crystal, space group, system, theory, theoretical band-gap energy [eV], lab value
orthorhombic Pb2InNbO6, No. 38, "(100)-plane biaxial strain: +2%, cell clamped out of plane", mBJ, 3.51, -
orthorhombic KLaTi2O6, No. 38, "(001) biaxial strain, ε = -0.5%", HSE, 3.37, -
orthorhombic Ge4SSe3, No. 26, -1% strain applied along the [100] axis, HSE06@PBE, 1.29, "GeS0.25Se0.75 (alloy, Pnma): band gap = 1.27 eV (nanostructure, diffuse reflectance)"
MoSeTe, P63mc, -1.6% biaxial strain in the (0001) plane, GW (G₀W₀@PBE), 0.91, -